Q: What does r2SCAN give for Rh₂IrPtAl₄ (No. 123)?
A: The formation energy from the elements is -1.1 eV atom⁻¹.

Q: What does r2SCAN+rVV10 give for La2IrI2 (R-3m)?
A: The formation energy from the elements is -1.3 eV atom⁻¹.

Task: estimate the r2SCAN result for Lu₅Ge₃ (No. 193).
Answer: formation energy from the elements -0.9 eV atom⁻¹
In the lab, it shows a formation enthalpy of -745 kJ/mol (give or take 0.023, at 298 K).

Q: What does PBE give for TiV2B2C (Cmmm)?
A: The formation energy from the elements is -0.8 eV atom⁻¹.

Task: estimate the r2SCAN result for Lu₄Zr₄O₃ (No. 139) (spin-unpolarized).
Answer: formation energy from the elements -1.6 eV atom⁻¹

Task: estimate the r2SCAN result for Na2Fe5O8 (P2/m).
Answer: formation energy from the elements -1.6 eV atom⁻¹

Task: estimate the r2SCAN result for Ti₂Ge₃O₁₀ (No. 8).
Answer: formation energy from the elements -2.4 eV atom⁻¹

Q: What does r2SCAN+rVV10 give for NaH4BO4 (P2)?
A: The formation energy from the elements is -1.6 eV atom⁻¹.
Measurements on NaH4BO4 (P-1) find a formation enthalpy of -378 kcal/mol (298 K).

Task: estimate the r2SCAN+rVV10 result for NaCuBe2O4 (C2/m).
Answer: formation energy from the elements -1.9 eV atom⁻¹

Task: estimate the r2SCAN+U result for Ba₂FeUO₆ (No. 139).
Answer: formation energy from the elements -3.1 eV atom⁻¹

Q: What does r2SCAN give for Ti₂Al₅Si (No. 115)?
A: The formation energy from the elements is -0.4 eV atom⁻¹.

Task: estimate the r2SCAN result for Ba₂CeSbO₆ (No. 12).
Answer: formation energy from the elements -2.9 eV atom⁻¹

Task: estimate the PBE result for CeSmRh₄In₂ (No. 166).
Answer: formation energy from the elements -0.6 eV atom⁻¹

Task: estimate the r2SCAN result for IrGaAl (F-43m).
Answer: formation energy from the elements -0.6 eV atom⁻¹

Task: estimate the r2SCAN result for Hf₃B₈ (No. 69).
Answer: formation energy from the elements -0.6 eV atom⁻¹

Task: estimate the r2SCAN result for rhodium oxyhydroxide (RhO(OH)) (No. 31).
Answer: formation energy from the elements -1.0 eV atom⁻¹